First-principles data

N5Nb4Ti (C2/m, #12) / LDA (remark: doubtful: it includes the strain energy of another functional's geometry) / formation energy -1.56 eV/atom
Cs2I6LiY (Fm-3m, #225), +1% uniaxial deformation along [110] / PBEsol / volume 41.2 Å³/atom
3R-tantalum disulfide, (0001) plane strained biaxially by -1% / r2SCAN+D3(BJ) / strain normal to the (0001) plane 0.234 %
layered perovskite potassium tetrafluoromanganate(II) / PBEsol / volume 16.4 Å³/atom
Cd2Hg2S3Te (P4mm, #99) / PBEsol / reflectance at 589 nm 32.31 % / refractive index at 589 nm 3.239 / extinction coefficient at 589 nm 1.083 / refractive index at 193 nm 1.565 / extinction coefficient at 193 nm 1.706
Co2GePdSi2 (P4/mmm, #123), under 6 GPa pressure / PBEsol / density of states within about 0.2 eV of the Fermi level 0.653 states/eV per atom / spin polarisation near the Fermi level -35.24 % / largest spin moment on one atom 0.469 μB
Ba2BiLuO6 (C2/m, #12) / BEEF-vdW / shear modulus (Hill average) 46.90 GPa / Young's modulus (Hill average) 123.3 GPa / energy relative to the R-3 structure -0.12 meV/atom / Poisson's ratio (Hill average) 0.314 / longitudinal speed of sound in a polycrystal 4.724 km/s
WPt5 (P4/mmm) / PBEsol+SOC / density of states within about 0.2 eV of the Fermi level 1.106 states/eV per atom
Ag2Co3Mo2 (R3m, #160), cell parameters taken from Ti2Co3Ag2 / r2SCAN / density of states within about 0.2 eV of the Fermi level 0.786 states/eV per atom / spin polarisation near the Fermi level -25.06 % / largest spin moment on one atom 2.055 μB
Cu2MgO4Zn (Pmm2, #25) / rev-vdW-DF2 / density of states within about 0.2 eV of the Fermi level 0.352 states/eV per atom
C6H14N2 (P21/c) / rVV10 / volume 7.5 Å³/atom [expt.: volume = 8.18 Å³/atom (220 K, diffraction)]
AuCaCdLa (F-43m, #216) / r2SCAN / formation energy -0.61 eV/atom
cuprous ferrite (CuFeO2) (P63/mmc, #194), magnetic configuration: parallel / r2SCAN (remark: doubtful: it relaxed to a cell whose proportions differ from the given one's by over 8%) / magnetic moment 1.25 μB/atom [expt.: CuFeO2 (delafossite, rhombohedral, R-3m): saturation moment per atom = 1.25 μB (powder, in a saturating field, 8 K, pulsed-field magnetization)]
BaCuP2Sr (Cmc21, #36), (001) plane strained biaxially by -1% / PET-OMAD-S (machine-learned potential) / volume 25.5 Å³/atom
BaSrAg2Sb2 (P-3m1) / PET-MAD-S 1.6 (machine-learned potential) / shear modulus (Hill average) 26.60 GPa / Young's modulus (Hill average) 65.78 GPa / elastic constant C11 100.9 GPa / elastic constant C12 31.46 GPa / elastic constant C13 22.71 GPa / elastic constant C33 47.41 GPa
CuF4Na2 (P21/c, #14), (010) plane strained biaxially by +2.4% / r2SCAN / volume 12.2 Å³/atom [expt.: unstrained CuF4Na2 (P21/c): volume = 12.26 Å³/atom (diffraction)]
LuPt2Ni (P4/mmm) / PET-OMat-S (machine-learned potential) / shear modulus (Hill average) 74.84 GPa / Young's modulus (Hill average) 195.0 GPa / elastic constant C11 229.0 GPa / elastic constant C12 130.5 GPa / elastic constant C13 131.8 GPa / elastic constant C33 239.6 GPa
sodium trichloride (NaCl3) (R-3m, #166), -1% uniaxial deformation along [1-100] / DSH / calculated smallest direct gap 5.521 eV
GeWZr (P4/nmm, #129) / MS2 (remark: doubtful: it includes the strain energy of another functional's geometry) / formation energy -0.50 eV/atom
TbMnSb2 (P4/nmm), +1.2% biaxial strain in the (001) plane / PBEsol / density of states within about 0.2 eV of the Fermi level 2.270 states/eV per atom / spin polarisation near the Fermi level -63.98 % / largest spin moment on one atom 5.800 μB / energy relative to the unstrained cell 2.544 meV/atom / mean in-plane stress, positive in tension 1.528 GPa
F3Kr (P21/c, #14) / PET-MAD-S 1.6+D3(BJ) (machine-learned potential) / lowest optical phonon at the zone centre (negative if imaginary) 33.10 cm⁻¹
MgSTe3Zn3 (R3m, #160) / LDA / electron effective mass 0.14 m_e
CoPd2Si4Ti2 (P-3m1, #164), +1.6% uniaxial deformation along [11-20] / PBEsol / volume 15.3 Å³/atom
CaCu2O3 (Pmmn, #59), (001) plane strained biaxially by -0.5% / HSE06 / density of states within about 0.4 eV of the Fermi level 0.198 states/eV per atom / energy relative to the unstrained cell 0.352 meV/atom / mean in-plane stress, positive in tension -0.972 GPa
Cd2S3Te2Zn3 (R3m, #160) / MACE-MPA-0 (machine-learned potential) / elastic constant C44 16.17 GPa / Poisson's ratio (Hill average) 0.323 / longitudinal speed of sound in a polycrystal 3.844 km/s / transverse speed of sound in a polycrystal 1.966 km/s / elastic Debye temperature 220.0 K
BCo6Hf2 (Fm-3m, #225), (001) plane strained biaxially by -1.5% / PBEsol / density 11.89 g/cm³ / mean distance to the nearest neighbour 2.076 Å / shortest distance from B to its first shell of neighbours 1.921 Å / longest distance from B to its first shell of neighbours 1.950 Å / strain normal to the (001) plane 1.407 %
InPt3 (I4/mmm, #139) / PBEsol / elastic constant C13 203.7 GPa / elastic constant C33 273.5 GPa / elastic constant C44 74.81 GPa / Poisson's ratio (Hill average) 0.384 / longitudinal speed of sound in a polycrystal 4.054 km/s / transverse speed of sound in a polycrystal 1.760 km/s
ordered Ge6.5Si0.5C (Cm, #8), -2% uniaxial deformation along [001] / r2SCAN / lattice constant a 25.74 Å / lattice constant b 3.833 Å / lattice constant c 6.462 Å / density 5.354 g/cm³ / mean distance to the nearest neighbour 2.228 Å / shortest distance from Si to its first shell of neighbours 2.323 Å
indium niobate (InNbO4) (P2/c, #13), +0.8% uniaxial deformation along [100] / r2SCAN / volume 12.1 Å³/atom [expt.: unstrained InNbO4 (P2/c): volume = 11.96 Å³/atom (diffraction)]
MoRhW2 (R-3m, #166) / r2SCAN / volume 15.5 Å³/atom
CGeV3 (Cmcm, #63) / TM (remark: doubtful: it includes the strain energy of another functional's geometry) / formation energy -0.59 eV/atom
Co2Cu3Ni2 (Imm2, #44), -1% uniaxial deformation along [001] / MACE-MPA-0 (machine-learned potential) / energy relative to the unstrained cell 0.813 meV/atom / uniaxial stress, positive in tension -2.338 GPa